CrRhAs (P-62m): calculated and measured properties

### Debye temperature
| source | value | notes |
|---|---|---|
| r²SCAN | 380 K | calculated |
| experiment | 232 K | single crystal, calorimetric, T^3 term of the low-temperature heat capacity |

### Volume
| source | value | notes |
|---|---|---|
| GGA-PBE | 14.93 Å³/atom | calculated |
| r²SCAN | 14.94 Å³/atom | calculated |
| experiment | 14.58 Å³/atom | diffraction |

### Band gap
| source | value | notes |
|---|---|---|
| r²SCAN | 0.00 eV | calculated |
| GGA-PBE | 0.00 eV | calculated |
| experiment | 0 eV | a metal, no gap |